r²SCAN run on Ba₂ZrTiO₆ [Fm3̄m] finished: static dielectric constant = 129.7
HSE06 run on CaBe₂BN₃ [Amm2] finished: calculated least direct gap = 3.19 eV
r²SCAN run on RbZn₂Cl₅ [P31m] finished: magnetic moment = 0.00 μB per atom
r²SCAN run on BaPd2Bi2 [P4/nmm] finished: volume = 26.6 Å³ per atom
r²SCAN run on CsPbPO4 [Pnma] finished: highest vibration at Γ, without the longitudinal shift = 1059 cm⁻¹, strongest Raman line between 120 and 400 cm⁻¹ = 217 cm⁻¹, scattering efficiency of the strongest Raman line between 120 and 400 cm⁻¹ = 130.7 10⁻⁹ per cm and steradian, scattering efficiency of all the Raman lines between 120 and 400 cm⁻¹, longitudinal ones aside = 228.6 10⁻⁹ per cm and steradian, share of the strongest Raman line between 120 and 400 cm⁻¹ in the spectrum's area = 28 %
r²SCAN run on Zr6RuTe2 [P-62m] finished: share of sunlight that a flat surface absorbs = 42 %, plasmonic quality −ε1/ε2 at 800 nm = 0.04, reflectance at 800 nm = 62 %, transmittance of daylight through a film 10 nm thick = 21 %
r²SCAN run on Sc2ReC2N [P63/mmc] finished: spin polarisation of the current, negative for the minority spin = 0.0 %, lowest plasma frequency of any direction = 0.45 eV, highest plasma frequency of any direction = 2.14 eV, resistivity times mean free path = 86.9 10⁻¹⁶ Ω m², resistivity times mean free path, along the best axis = 59.1 10⁻¹⁶ Ω m², Fermi velocity = 5.37 10⁵ m/s
r²SCAN run on Sr₃MgGe₂O₈ [C2/c] finished: electron effective mass = 0.42 electron masses
r²SCAN run on ScRh2Sn [Fm-3m] finished: largest atomic moment = 0.35 μB, magnetisation = 0.13 T, size of the spin polarisation at Fermi level = 21 %, lead of parallel spins over the best other order = 12 meV per magnetic atom
r²SCAN run on Ba₂Nb₃VO₁₂ [P1] finished: largest longitudinal piezoelectric stress coefficient = 1.32 C/m², largest longitudinal piezoelectric strain coefficient = 22.5 pC/N, largest longitudinal piezoelectric voltage coefficient = 107.6 mV m/N, largest piezoelectric shear coefficient = 35.0 pC/N, hydrostatic piezoelectric coefficient = 11.3 pC/N, largest coupling of a longitudinal thickness vibration = 6.5 %
r2SCAN+rVV10 run on ZnSnTe5 [I-4] finished: formation energy = -0.20 eV per atom
HSE06, on the structure from r2SCAN, of the electrons alone, at long wavelengths run on beta-K2SO4-type barium orthosilicate finished: refractive index in HSE06 = 1.793, birefringence in HSE06 = 0.029; vs experiment: refractive index = 1.81 (at 589 nm, least principal value, immersion)